Computed values

1. Au3AsS3 in R3m: rSCAN (remark: doubtful: it includes the strain energy of another functional's geometry) formation energy 0.27 eV per atom
2. La-123 (Ba2LaCu3O7), at 10 gigapascals: DFT (PBEsol) mean atomic volume 12.6 A^3/atom
3. CdHgZnTe3 in P3m1: DFT (PBEsol) mean atomic volume 32.2 A^3/atom
4. LiBO2 in P21/c: DFT (r2SCAN) calculated energy gap 6.25 eV [measured: optical gap = 7.56 eV (vacuum-UV transmission cutoff)]
5. LiMg14BiO16 in P4/mmm, ε_biax = +2% in the (001) plane: DFT (PBEsol) calculated energy gap 2.05 eV
6. Co2GeSi in P21: SevenNet-l3i5 (machine-learned potential) formation energy -0.42 eV per atom
7. PbCdTe2 in P3m1: DFT (PBEsol) wavenumber of the lowest-lying optical phonon at the Brillouin zone centre (negative if imaginary) 10.04 cm⁻¹
8. Gd4PtPb in F-43m: PBE+U maximum local spin moment 7.100 μB
9. MgZnO2 in P3m1, ε_biax = +1.5% in the (11-20) plane: PBEsol+D3 calculated energy gap 1.75 eV [measured: MgZnO2 (alloy, P63mc): band gap = 4.5 eV (film)]
10. NaCuO in P4/mmm: PBE+U electron effective mass m* 0.47 m_e
11. MnIrGa2 in P4/mmm, +1% axial strain along [100] at fixed cross-section: PET-OMat-S (machine-learned potential) strain energy per atom 1.042 meV per atom, uniaxial stress (tension positive) 2.329 GPa
12. alpha-CsCl in Pm-3m, at 1.5 GPa: DFT (PBEsol) direction-averaged optical dielectric constant 3.115, long-wavelength index of refraction (isotropic average) 1.765, optical birefringence (extraordinary minus ordinary) 0.000 [measured: CsCl (Pm-3m) at ambient pressure: electronic permittivity = 2.6 (square of refractive index), refractive index = 1.619 (long-wavelength limit, n infinity; eightfold-coordinated structure)]